{"formula": "CrMnNi₄", "sg": "Amm2, no. 38", "xc": "DFT-r2SCAN", "remark": "doubtful", "DOS within ~0.4 eV of EF [states/eV per atom]": 1.063, "spin polarization near the Fermi level [%]": -27.84, "largest atomic spin magnetic moment [μ_B]": 3.217}
{"formula": "Ta₇Cr₆", "sg": "R3̄m, no. 166", "xc": "MACE-MPA-0 (machine-learned potential)", "elastic constant C44 [GPa]": 51.48, "Poisson's ratio from the Hill-averaged bulk and shear moduli": 0.377, "polycrystalline P-wave velocity [km/s]": 4.706, "vt (polycrystal) [km/s]": 2.089, "Debye temperature from elastic wave velocities [K]": 283.0}
{"formula": "La₂ScAlO₆", "sg": "R3, no. 146", "case": "neutral La self-interstitial (Laᵢ), simulation box of 30 atoms", "xc": "DFT-r2SCAN", "maximum change in position of a host atom [Å]": 0.517}
{"formula": "UCu₂P₂(112̄0)", "sg": "P3̄m1, no. 164", "case": "slab thickness = 7.7 Å", "xc": "DFT-PBEsol", "remark": "doubtful", "DOS within ~0.2 eV of EF [states/eV per atom]": 0.982, "largest atomic spin magnetic moment [μ_B]": 1.989}
{"formula": "MgIr₄", "case": "(110)-oriented film, thickness ≈ 13 Å, indexed as {210} in the underlying cubic cell, Ru substituted for the outermost Ir", "xc": "DFT-r2SCAN", "DOS within ~0.2 eV of EF [states/eV per atom]": 0.985}
{"formula": "Sc₃Pd₂Ni(101̄0)", "sg": "P3̄m1, no. 164", "case": "slab thickness = 3.9 Å", "xc": "DFT-HSE06", "computed band gap [eV]": 0.00}
{"formula": "TiTa₂Fe₃", "sg": "P4/mmm, no. 123", "case": "neutral Fe vacancy (V_Fe) (14-fold site), simulation box of 24 atoms", "xc": "DFT-PBEsol", "DOS within ~0.4 eV of EF [states/eV per atom]": 0.827, "spin polarization near the Fermi level [%]": 40.42, "total spin moment ms of the cell [μ_B]": 4.872, "largest atomic spin magnetic moment [μ_B]": 1.083}
{"formula": "zircon-type LuCrO₄(1 1 0)", "case": "slab thickness = 4.9 Å", "xc": "PBEsol+DMFT", "largest paramagnetic-state d-shell local moment at long times [μ_B]": 0.976, "largest instantaneous d-shell moment m_inst [μ_B]": 1.785, "quasiparticle mass renormalization": 2.977}
{"formula": "HfS₂ (hafnium disulfide)", "sg": "R3̄m, no. 166", "case": "2D slab, 4L", "xc": "DFT (LDA)", "computed minimum direct band gap [eV]": 1.815}
{"formula": "TiFe₂Si(1 1 0)", "sg": "Fm3̄m, no. 225", "case": "slab thickness = 6.0 Å", "xc": "PET-OMat-S (machine-learned potential)", "surface energy per unit area [J/m²]": 2.58}
{"formula": "FeAl₂", "sg": "Fddd, no. 70", "case": "Rh incorporated on the Fe sublattice (Rh_Fe), site fraction 1/16", "xc": "DFT-HSE06", "remark": "doubtful", "computed energy of the lowest unoccupied state relative to the highest occupied state [eV]": 0.000, "total spin moment ms of the cell [μ_B]": 1, "largest atomic spin magnetic moment [μ_B]": 2.404}
{"formula": "MgLa14Bi", "sg": "P4/mmm", "case": "neutral La vacancy (site 5 of 5), 32-atom cell, from the pure elements", "xc": "DFT (LDA)", "remark": "doubtful: it includes the strain energy of another functional's geometry", "defect formation energy [eV]": 1.75}
{"formula": "hexagonal iron germanide", "sg": "P6/mmm, no. 191", "xc": "DFT-PBEsol", "formation enthalpy [eV per atom]": -0.20}
{"formula": "AlNbO₄ (aluminum niobate)", "sg": "I4₁md, no. 109", "xc": "DFT-HSE06", "computed width of the largest electronic gap close to EF [eV]": 3.751, "computed energy of the lowest unoccupied state relative to the highest occupied state [eV]": 3.751}
{"formula": "VCo₆Ge", "sg": "P4/mmm, no. 123", "case": "Si incorporated on the Ge sublattice (Si_Ge), site fraction 1/4", "xc": "PET-OMat-S (machine-learned potential)", "substitutional energy [eV]": -0.80}
{"formula": "Lu2O3", "sg": "R-3c", "case": "(0001) surface, 9.8 Å film", "measured": "bulk Lu2O3 (Ia-3): band gap 5.5 eV (optical edge)", "xc": "HISS", "computed band gap [eV]": 3.91}